{"formula": "Hg7STe6", "sg": "I-4m2", "case": "Al substituting for Hg (site 4 of 4), 1 in 14", "xc": "r²SCAN", "lattice parameter a [Å]": 4.595, "c-axis lattice parameter [Å]": 44.97, "mean dopant-site bond length (CN = 4) [Å]": 2.657, "relative change in volume per atom [%]": -0.384}
{"formula": "orthorhombic Ti3Ru(010)", "sg": "No. 71", "case": "8.9-Å-thick slab", "xc": "rMS-RPBEl", "remark": "doubtful: it includes the strain energy of another functional's geometry", "surface energy γ [J/m^2]": 2.1}
{"formula": "CaMgIn", "sg": "Pnma", "case": "(001) surface, 4.4 Å film", "xc": "AM05", "remark": "doubtful: it includes the strain energy of another functional's geometry", "surface energy γ [J/m^2]": 0.8}
{"formula": "1T-PtS2", "sg": "No. 164", "xc": "rev-vdW-DF2", "atomic volume [Å³/atom]": 18, "lab value": "volume = 18.26 Å³/atom (diffraction)"}
{"formula": "orthorhombic PtSi", "case": "niobium substituting for silicon, on 1 of 16 sublattice sites", "xc": "r²SCAN", "lattice parameter a [Å]": 5.796, "b-axis lattice constant [Å]": 3.596, "c-axis lattice parameter [Å]": 5.886, "mean dopant-site bond length (CN = 8) [Å]": 2.782, "relative change in volume per atom [%]": 1.736}
{"formula": "cubic BeSeO", "sg": "No. 198", "xc": "MS2", "remark": "doubtful: it includes the strain energy of another functional's geometry", "E_mix (ref. BeO2 and BeSe2, both Pa-3) [meV per atom]": 187.2}
{"formula": "cubic Y2Ir6B", "sg": "No. 225", "xc": "r²SCAN", "density [g/cm³]": 16.15, "avg. NN distance rNN [Å]": 2.295, "lattice parameter a [Å]": 8.203, "Y–neighbour distance averaged over the 12 closest atoms [Å]": 2.901}
{"formula": "cubic NaCaCoH6", "sg": "No. 216", "case": "neutral sodium vacancy defect, cell size N_atoms = 36", "xc": "GGA-PBEsol", "net spin magnetic moment per cell [μ_B]": 1, "maximum local spin moment [μ_B]": 0.276}
{"formula": "orthorhombic La3Zn2Ga(100)", "sg": "No. 65", "case": "5.2-Å-thick slab", "xc": "GGA-PBEsol", "electron work function [eV]": 2.8}
{"formula": "ScZnIn2", "sg": "Cmcm", "case": "(001) surface, 12.4 Å film", "xc": "LDA", "remark": "doubtful: it includes the strain energy of another functional's geometry", "surface energy γ [J/m^2]": 1.0}
{"formula": "tetragonal SrNi4Cu8", "sg": "No. 139", "case": "cobalt substituting for copper (9-fold site), doped with 3.12% cobalt", "xc": "r²SCAN", "DOS within ~0.4 eV of EF [states/eV per atom]": 0.605, "spin polarization ratio near the Fermi energy [%]": -12.51, "maximum local spin moment [μ_B]": 2.044}
{"formula": "orthorhombic NiBiTe", "sg": "No. 31", "xc": "r²SCAN", "lattice parameter a [Å]": 3.999, "b-axis lattice constant [Å]": 5.425, "c-axis lattice parameter [Å]": 6.454, "density [g/cm³]": 9.376, "avg. NN distance rNN [Å]": 2.610, "shortest nearest-neighbor distance [Å]": 2.573}